DFT results

| Crystal | Space group | Case | Method | Remark | Result | observed |
|---|---|---|---|---|---|---|
| tetragonal TiZnBaSe4 | P4/nbm, No. 125 | - | r2SCAN | - | orientationally averaged effective hole mass (harmonic average) 0.769 m_0 | - |
| tetragonal PtS | P4_2/mmc, No. 131 | Zr_Pt, 1-in-16 replacement | HSE06 | - | calculated largest spacing between adjacent energy levels near the Fermi level 1.126 eV; calculated E_LUMO − E_HOMO 0.000 eV | undoped PtS (P42/mmc): band gap = 1.4 eV (powder, diffuse reflectance) |
| Ti2NbMo3 | C2 | Fe substituting for Mo (next to 6 Mo, 4 Nb and 4 Ti), 1 in 12 | r2SCAN+rVV10 | - | substitution energy E_sub 0.78 eV | - |
| rhombohedral Bi4Pd5Mg4 | R3m, No. 160 | V_Bi^0 (site 4 of 4), supercell size: 52 atoms | r2SCAN+SOC | - | density of states N(E) averaged over approximately E_F ± 0.4 eV 0.353 states/eV per atom | - |
| Pt3Au | Pmmm | neutral Au-on-Pt antisite (next to 2 Au and 10 Pt), 32-atom cell, Pt-rich | SevenNet-l3i5 (machine-learned potential) | - | ΔE_f -0.14 eV | - |
| tetragonal Ga8Co4RuFe | P4/mmm, No. 123 | - | PBEsol | - | spin polarisation of the electronic states near the Fermi level 0.51 %; enthalpy of mixing ΔH_mix from the I4/mmm end members FeCo2Ga4 and RuCo2Ga4 -2.545 meV/atom | - |
| rhombohedral Pt3Sc2Mg2 | R-3m, No. 166 | - | r2SCAN | - | density of states N(E) averaged over approximately E_F ± 0.2 eV 0.517 states/eV per atom | - |
| Fe2Si3 | P-3m1 | Al substituting for Fe, 1 in 18 | r2SCAN | - | substitution energy E_sub 0.67 eV | - |
| phi-In2Ag | I4/mcm, No. 140 | Na_Ag, 25% Na doping | HSE12s | - | density of states N(E) averaged over approximately E_F ± 0.4 eV 0.344 states/eV per atom | - |
| (110)-oriented tetragonal Ni2PdPtFe6 surface | P4mm, No. 99 | d_slab = 7.5 Å | HSE06 | - | workfunction 4.42 eV | - |
| (101)-oriented tetragonal GaNb4Ge surface | P4/mcc, No. 124 | d_slab = 6.0 Å | r2SCAN+SOC | - | workfunction 3.90 eV | - |
| hexagonal Pu2O3 | - | - | r2SCAN | - | largest local magnetic moment (spin contribution) 4.961 μB | ordered moment = 0.6 μB (for Pu, below 19 K, by neutron diffraction, on a polycrystal) |
| KOsOCl4 | - | Cs substituting for K in a sheet, 1 in 4 | mBEEF | - | density of states N(E) averaged over approximately E_F ± 0.4 eV 0.488 states/eV per atom; spin polarisation of the electronic states near the Fermi level -38.24 %; largest local magnetic moment (spin contribution) 0.434 μB | - |
| monoclinic SnHg2GeAs2P2 | C2, No. 5 | - | BEEF-vdW | - | formation enthalpy 0.10 eV per atom | - |
| TiNbSe4 | C2/m | - | HSE06 | - | calculated E_g 0.00 eV | - |
| YLuCu4O8 | I-4 | - | AM05 | doubtful: the run may have ended in a false, metastable or unconverged electronic or spin state | magnetization M 0.00 Bohr magnetons per atom | - |